Simulation summary

CsBa2TaO5 [Immm] by DFT-r2SCAN → volumetric mass density 6.776 g/cm³, mean nearest-neighbor separation 2.291 angstrom, lattice parameter a 4.093 angstrom, unit cell dimension b 6.687 angstrom, cell parameter along the c axis 11.97 angstrom, mean bond length between the Cs site and its 10 nearest neighbours 3.237 angstrom
Rb3KCu4O4 [Imm2] by DFT-r2SCAN → maximum zone-centre vibrational frequency of the computational cell 628.7 cm-1, mixing energy relative to KCuO and RbCuO in the Cmcm structure 4.226 meV per atom
Ga4GeAs2Se [I-42m] by DFT-r2SCAN → mean atomic volume 23.2 Å^3/atom
AgNi2AlO4 [I-42m], (110) in-plane biaxial strain of +2.4%, no out-of-plane cell relaxation by DFT-PBEsol → magnetization M 0.50 μB per atom
B11 TiCu by DFT (LDA) → electronic DOS in a window of about ±0.2 eV centered on the Fermi energy 0.575 states/eV per atom, Fermi velocity averaged over the Fermi surface 4.166 10⁵ m/s
Ba2IBr3 [P-4m2] by rVV10 → mean atomic volume 40.6 Å^3/atom
TaNiCu2 [P4mm] by r2SCAN+rVV10 → mean atomic volume 12.7 Å^3/atom
Al5AsSb4 [R3m], +3% [1-100] uniaxial strain by DFT-PBEsol → strain energy E_s 6.202 meV per atom, σ (uniaxial, tension positive) 2.389 GPa
SrHgF4 [P4/mmm] by DFT-PBEsol → calculated electronic band gap 2.28 eV
NbFeCoSi [F-43m] by DFT-HSE06 → calculated electronic band gap 0.00 eV
Ti5Pt3 [P4/mmm] by DFT-PBEsol → electronic DOS in a window of about ±0.2 eV centered on the Fermi energy 1.021 states/eV per atom, isotropic shear modulus μ (Hill approximation) 48.71 GPa, Young's modulus (Voigt–Reuss–Hill average) 134.1 GPa, single-crystal elastic constant C11 213.1 GPa, single-crystal elastic constant C12 185.7 GPa, single-crystal elastic constant C13 148.5 GPa
BaPt3 [R-3m] by DFT-HSE06 → mean atomic volume 24.6 Å^3/atom
MoPt2-type VPt2 by PET-OMat-S (machine-learned potential) → mean atomic volume 14.7 Å^3/atom [experiment: volume 14.39 Å³/atom (diffraction)]
TiAg [Pm-3m] by optB86b-vdW → mean atomic volume 17.2 Å^3/atom [experiment: TiAg (P4/mmm): volume 17.17 Å³/atom (diffraction)]
Cd3Zn2S4Se [R3m] by PBE0+SOC → lowest ω_opt(Γ) (< 0 if imaginary) 29.40 cm-1
BaAlGaTe4 [P-42m] by DFT (LDA) → B_0 28 GPa
KAuS2 [P4/mbm] by SevenNet-0 (machine-learned potential) → mean atomic volume 25.8 Å^3/atom
Sr2ZnCdO2S2 [Cm] by r2SCAN+D3(BJ) → mean high-frequency relative permittivity 4.287, long-wavelength index of refraction (isotropic average) 2.071
LaYAgCu [P4mm] by DFT-PBEsol (remark: without LO-TO splitting) → highest-frequency Γ mode without LO–TO splitting 144 cm-1
NbS2F2 [P-1] by rVV10 → E_form -1.98 eV/atom
SnSiGe2 [P3m1] by r2SCAN0 (remark: doubtful) → calculated minimum direct band gap 0.830 eV
Cu2CdTiS4 [I-42m], [100] axis strained by -1.5%, remaining dimensions unchanged by DFT-r2SCAN → lowest ω_opt(Γ) (< 0 if imaginary) 59.42 cm-1
Ga2Al2As2PSb [P2] by r2SCAN+SOC → mean atomic volume 23.7 Å^3/atom
ZnAsS3 [C2/m], (001) in-plane biaxial strain of +1.5%, no out-of-plane cell relaxation by r2SCAN+D3(BJ) → lowest ω_opt(Γ) (< 0 if imaginary) 48.84 cm-1
Co3RuAl2 [P4mm] by DFT-PBEsol → magnetization M 0.78 μB per atom
AlB4N5 [I-4], (001) in-plane biaxial strain of +4.5%, no out-of-plane cell relaxation by DFT-r2SCAN → strain energy E_s 61.32 meV per atom, direction-averaged in-plane stress σ_ip (positive for tension) 30.39 GPa
BaGa [R-3m], -3% [11-20] uniaxial strain by PET-OMat-S (machine-learned potential) → mean atomic volume 39.4 Å^3/atom
SiC [Imm2], at p = 4 GPa by GFN1-xTB (tight binding) (remark: without LO-TO splitting) → highest-frequency Γ mode without LO–TO splitting 856 cm-1 [experiment: SiC (3C (zinc blende), F-43m) at ambient pressure: highest zone-centre phonon 797.5 cm⁻¹ (292 K, FTIR reflectance)]
K2Lu4TaNbO12 [Cm] by PBE0+SOC → calculated electronic band gap 6.01 eV
Ba4Ag2AsP [P2/m] by HISS (remark: doubtful) → average electron effective mass 0.33 m0
Na2Bi2O2SSe [P4mm] by r2SCAN+D4 → lowest ω_opt(Γ) (< 0 if imaginary) -34.95 cm-1, mean high-frequency relative permittivity 7.203, long-wavelength index of refraction (isotropic average) 2.684
LuB2C2 [I4/mcm] by OFR2 → E_form -0.45 eV/atom